K2NiF4-type Sr2RuO4, biaxial ε_∥ = -0.8%, (001) plane
functional: DFT-PBE
a-axis lattice constant: 3.850 Å
lattice parameter c: 12.96 Å
crystallographic density D_x: 5.885 g/cm3
mean nearest-neighbour distance: 2.128 Å
shortest center-to-vertex distance in the Sr coordination polyhedron: 2.454 Å
largest Sr–ligand distance in the first coordination shell: 2.729 Å
expt.: unstrained Sr2RuO4 (I4/mmm): a = 3.863, c = 12.718 Å (5 K, neutron powder diffraction); unstrained Sr2RuO4 (K2NiF4 type, I4/mmm): density 5.911 g/cm³